crystal, symmetry, system, expt., method, remark, result
Li2WF6, P-31m, P-31m order with 67% unlike pairs, -, DFT (r2SCAN), -, a-axis length 4.874 Å; unit-cell edge length c 4.590 Å; ρ 5.482 g/cm3; mean NN distance 1.983 Å
Cs2F5Ni, P4/mmm, -, -, WC, -, calculated energy gap 0.93 eV
Ga3In5P8, C2/m, -, -, DFT (r2SCAN), -, V/N 19.3 Å³/atom
Ba2BiNbO6, R3, -, -, hybrid DFT (HSE06), -, effective mass of electrons 1.76 mₑ
Co4SnU, F-43m, -, -, MGGAC, -, electronic DOS in a window of about ±0.2 eV centered on the Fermi energy 0.976 states/eV per atom
La2CuO4 (lanthanum cuprate), Cmce, +2% biaxial strain in the (001) plane, -, WC, -, electronic DOS in a window of about ±0.4 eV centered on the Fermi energy 0.157 states/eV per atom
AgNb5, Cmmm, +0.8% uniaxial strain along [001], -, TASK, -, electronic DOS in a window of about ±0.2 eV centered on the Fermi energy 0.849 states/eV per atom
AgCs3K2Sb2, R-3m, "-3.6% biaxial strain in the (10-10) plane, other dimensions held", -, DFT (r2SCAN), doubtful, hole effective mass (harmonic mean over directions) 1.235 mₑ
CdMg4SeTe4, Imm2, -, -, r²SCAN+rVV10, -, effective mass of electrons 0.21 mₑ
Al2CoFe, P4/mmm, -, -, EAM (force field), -, polycrystalline shear modulus in the Voigt-Reuss-Hill approximation 38.65 GPa; isotropic Young's modulus in the Voigt–Reuss–Hill (VRH) scheme 104.6 GPa; elastic constant C11 141.7 GPa; elastic constant C12 109.5 GPa; elastic constant C13 108.7 GPa; elastic constant C33 136.5 GPa
BeSeTeZn, Pmm2, -1% biaxial strain in the (010) plane, -, DD-r²SCANH+SOC, -, calculated lowest direct bandgap 2.465 eV
CaH2 (calcium hydride), Fm-3m, -, "CaH2 (Pnma): volume 12.25 Å³/atom (150 K, diffraction)", DFT (r2SCAN), -, V/N 13.3 Å³/atom
BeZn4S5, R3m, -, -, hybrid DFT (HSE06), -, calculated energy gap 3.73 eV
Cs3F6Ga, I4/mmm, -, -, DFT-PBEsol, -, median optical transition energy 13.03 eV
CoCu5, C2/m, on the lattice of CoNi5, -, PBEsol+DMFT, -, largest long-lived d-shell local moment in the paramagnetic state 0.782 Bohr magnetons; instantaneous d-shell moment (maximum over sites) 1.505 Bohr magnetons; m*/m_band 1.961
Ga3Pu, Pm-3m, -, -, LDA (VWN), -, electronic DOS in a window of about ±0.4 eV centered on the Fermi energy 1.110 states/eV per atom; maximum site-projected spin moment 4.864 Bohr magnetons
C20H17ClN2O4, P1, at 4.5 GPa, -, HSE06+D3(BJ), -, calculated energy gap 3.86 eV
Ag8ScZr, C2/m, -, -, DFT-PBEsol, without LO-TO splitting, highest optical phonon frequency at Γ 254 cm⁻¹
MgTe4Zn3, P-43m, -, -, HISS, -, elastic constant C44 29.22 GPa; Poisson's ratio (Hill) 0.300; longitudinal sound velocity vl (polycrystalline) 3.894 km/s; transverse sound velocity vt of the polycrystalline aggregate 2.081 km/s; ΘD (elastic) 223.4 K
Ti2Sn2S7Se, P3m1, on the lattice of Hf2Sn2S7Se, -, HISS, -, calculated lowest direct bandgap 1.394 eV
F8InNa5, C2/m, -, -, PET-MAD-S 1.6 (machine-learned potential), without LO-TO splitting, highest optical phonon frequency at Γ 471 cm⁻¹
Co3Ni4, I4/mmm, +0.8% uniaxial strain along [001], -, DFT (r2SCAN), -, electronic DOS in a window of about ±0.2 eV centered on the Fermi energy 0.902 states/eV per atom; spin polarization P close to the Fermi level -71.96 %; maximum site-projected spin moment 1.917 Bohr magnetons
AlGa3SeTe3, Cm, -1% biaxial strain in the (001) plane, -, HSE06+D3, -, a-axis length 6.845 Å; lattice constant b 3.956 Å; unit-cell edge length c 17.19 Å; ρ 4.980 g/cm3; mean NN distance 2.531 Å; shortest Ga–neighbor distance in the first coordination shell 2.440 Å
Sc3Ag3Te2Se4, C2/m, +2.25% shear strain between [001] and [010], -, hybrid DFT (HSE06), -, calculated lowest direct bandgap 1.804 eV; energy relative to the unstrained structure 0.403 meV per atom; τ_shear 0.244 GPa
BrN3Pb, P21/m, on the lattice of PbN3Cl, -, GW (G0W0@r²SCAN), -, calculated energy gap 4.24 eV
CdHLiSe, R-3m, -, -, DFT-PBEsol, -, hole effective mass (harmonic mean over directions) 0.559 mₑ
Bi2NiTi6, P-62m, -, -, DFT (r2SCAN), -, elastic constant C33 157.9 GPa; elastic constant C44 73.95 GPa; Poisson's ratio (Hill) 0.276; longitudinal sound velocity vl (polycrystalline) 5.029 km/s; transverse sound velocity vt of the polycrystalline aggregate 2.797 km/s; ΘD (elastic) 352.0 K
CsSb2TlZn2, P-3m1, -, -, DFT-PBEsol, -, V/N 31.4 Å³/atom
β-tin monosulfide, -, +2% biaxial strain in the (001) plane, "unstrained SnS (orthorhombic, Pnma): density 5.08 g/cm³", hybrid DFT (HSE06), -, a-axis length 4.162 Å; lattice constant b 11.98 Å; unit-cell edge length c 4.044 Å; ρ 4.966 g/cm3; mean NN distance 2.557 Å; shortest Sn–neighbor distance in the first coordination shell 2.557 Å
Co3Mn, P4/mmm, -, -, MEAM (force field), -, V/N 11.2 Å³/atom
CuF5Fr2, P4/mmm, -, -, r²SCAN+SOC, "doubtful: the average over energy may be far from the value at the Fermi level itself, and can even change the other way", electronic DOS in a window of about ±0.2 eV centered on the Fermi energy 0.376 states/eV per atom
Ag2MgS4Sn, I222, -, -, DFT (r2SCAN), -, hole effective mass (harmonic mean over directions) 0.535 mₑ